DFT results

We ran HSEsol on manganese zinc oxide (Mn2ZnO4) (I4_1/a) (remark: not the ground state) and found that its largest local spin magnetic moment μ_spin is 3.320 Bohr magnetons.

When Sc2InGaSe6 (R3) is calculated with SevenNet-0 (machine-learned potential), the modulus of rigidity (Hill average) is 14.98 GPa, the aggregate Young's modulus Y (VRH) is 41.54 GPa, the elastic stiffness constant C11 is 82.68 GPa, the elastic stiffness constant C12 is 53.97 GPa, the elastic stiffness constant C13 is 46.66 GPa and the elastic stiffness constant C33 is 89.10 GPa.

We ran PBEsol on simple cubic silicon and found that its mass density is 2.932 g/cc, its average nearest-neighbor distance is 2.515 angstrom, its unit-cell parameter a is 2.515 angstrom and its average of the 6 shortest interatomic distances from the Si site is 2.515 angstrom. In experiments on Si (Fd-3m), the density is 2329 kg/m³ (293 K).

When CaCdPCl (Pmm2) is calculated with RPBE (remark: doubtful: so small a gap may close between the k-points), the theoretical band gap is 0.02 eV.

When intermetallic V2MoRu (Fm-3m) (at 4.5 GPa) is calculated with LDA (VWN)+SOC, the theoretical band gap is 0.00 eV.

We ran AM05 on sodium copper tantalum oxide (NaCuTa2O6) (R3) (at 2 GPa) and found that its average electron effective mass is 0.59 m_0.

When a 2D form of hafnium tin sulfide (HfSnS4) (+1.5% uniaxial strain along a shortest lattice vector) is calculated with LDA, the strain energy per atom is 1.849 meV/atom and the in-plane uniaxial stress (+ tensile, − compressive) is 1.115 N/m.

When HfZr2S3Se3 (P3m1) (-3% uniaxial strain along [11-20]) is calculated with rev-vdW-DF2, the strain energy per atom is 8.494 meV/atom and the σ_uniaxial (tensile > 0) is -3.850 GPa.

When Ga (Cmce) (-3% biaxial strain in the (001) plane) is calculated with PBEsol (remark: without LO-TO splitting), the ω_max(Γ) is 251 cm⁻¹. When unstrained Ga (Cmce) is measured, the highest zone-centre phonon is 246 cm⁻¹ (Raman scattering).

We ran PBE+U on silver manganese copper fluoride (AgMnCu2F7) (C2/m) and found that its formation energy from the elements is -2.02 eV per atom.

When HfTiZr2O8 (I-42m) (-1.5% biaxial strain in the (110) plane) is calculated with PBE, the volume is 11.1 Å3/atom.

When BiSbO4 (Cmmm) (+1.6% biaxial strain in the (001) plane, other dimensions held) is calculated with HSE06@PBE, the theoretical band gap is 1.90 eV.

We ran LDA on zirconium molybdenum carbide (ZrMoC2) (R-3m) (-3.6% uniaxial strain along [0001]) and found that its electronic density of states near the Fermi level (within about 0.2 eV) is 0.350 states/eV per atom, its average electron speed at the Fermi level is 4.892 10⁵ m/s, its strain energy per atom is 21.14 meV/atom and its σ_uniaxial (tensile > 0) is -16.74 GPa.

When W6HgSiSe6 (P-6) is calculated with PET-OMAD-S (machine-learned potential), the formation energy from the elements is -0.08 eV per atom.

We ran MACE-MPA-0 (machine-learned potential) on Li2Ga2SeTe3 (Fmm2) and found that its formation energy from the elements is -0.59 eV per atom.

When HgZn3S3Se (P3m1) is calculated with PET-OMat-S (machine-learned potential), the lowest Γ-point phonon frequency excluding acoustic modes (imaginary reported as negative) is 27.20 cm⁻¹.

We ran PBE on fcc cobalt and found that its Debye temperature Θ_D from the average sound velocity is 507.9 K. Measurements on it find a Debye temperature of 410 K (cubic).

We ran PBEsol on lanthanum ruthenium aluminum oxide (La2RuAlO6) (R-3) (-1.5% uniaxial strain along [0001], other dimensions held) and found that its theoretical band gap is 0.00 eV.

We ran PET-OMat-S (machine-learned potential) on Nb3CoNi4Si4 (Pm) and found that its modulus of rigidity (Hill average) is 85.08 GPa, its aggregate Young's modulus Y (VRH) is 222.9 GPa, its polycrystalline Poisson's ratio ν (Hill average) is 0.310, its longitudinal wave velocity of the polycrystalline aggregate is 6.529 km/s, its transverse elastic wave velocity in the polycrystal is 3.426 km/s and its Debye temperature Θ_D from the average sound velocity is 484.3 K.

We ran PBEsol on cobalt platinum silicide (CoPtSi4) (R-3m) and found that its formation energy from the elements is -0.54 eV per atom.

When Ni2Al5 (I4/mmm) (-1.2% uniaxial strain along [110]) is calculated with LDA (remark: doubtful), the strain energy per atom is 0.698 meV/atom.

We ran GFN1-xTB (tight binding) on WMoSSe3 (P3m1) (-3% biaxial strain in the (0001) plane) and found that its strain energy per atom is 20.59 meV/atom and its mean in-plane normal stress in the tension-positive convention is -6.166 GPa.

When Pd5NiGe3 (Amm2) is calculated with TPSS, the theoretical band gap is 0.00 eV.

When strontium zirconium niobium oxide (Sr2ZrNbO6) (P4/mmm) is calculated with LAK, the electronic density of states near the Fermi level (within about 0.2 eV) is 0.243 states/eV per atom.